First-principles data

At the GGA-PBEsol level, orthorhombic Ni₅Pd₃Cu₄Sn₄ (No. 47) shows an average volume per atom of 13.7 Å^3/atom. At the GGA-PBEsol level, SrAu2P (I-4m2) shows an average volume per atom of 22.4 Å^3/atom. At the r²SCAN level, orthorhombic RbSb (No. 19) shows an average volume per atom of 43.4 Å^3/atom. As measured, RbSb (P212121) has a volume of 42.17 Å³/atom (diffraction). At the MACE-MPA-0 (machine-learned potential) level, monoclinic VH₄O₂Cl₂ (No. 12) (remark: not the ground state; doubtful: it relaxed to a cell whose proportions differ from the given one's by over 8%) shows an average volume per atom of 13.8 Å^3/atom. According to SG4, monoclinic WAlSe₄ (No. 12) has an average volume per atom of 20.4 Å^3/atom. According to r²SCAN, tetragonal ordered HgSn₀.₅Ge₀.₅P₂ (No. 82) has an average volume per atom of 23.9 Å^3/atom. At the PET-MAD-S 1.6 (machine-learned potential) level, tetragonal MgY₂ (No. 123) shows an average volume per atom of 29.8 Å^3/atom. According to r²SCAN, rock-salt LaN (No. 225) has an average volume per atom of 18.7 Å^3/atom. As measured, LaN (Fm-3m) has a volume of 18.62 Å³/atom (diffraction). According to r²SCAN, monoclinic ordered Ba₀.₂Ca₀.₈Se (No. 12) has an average volume per atom of 28.2 Å^3/atom. At the HISS level, BaCaPb4 (Pnma) shows an average volume per atom of 33.9 Å^3/atom. According to r2SCAN+D3(BJ)-ATM, NbW2S3Te2Se (Cm) has an average volume per atom of 21.8 Å^3/atom. At the MACE-MPA-0 (machine-learned potential) level, monoclinic Mg₂HfO₄ (No. 12) shows an average volume per atom of 13.2 Å^3/atom.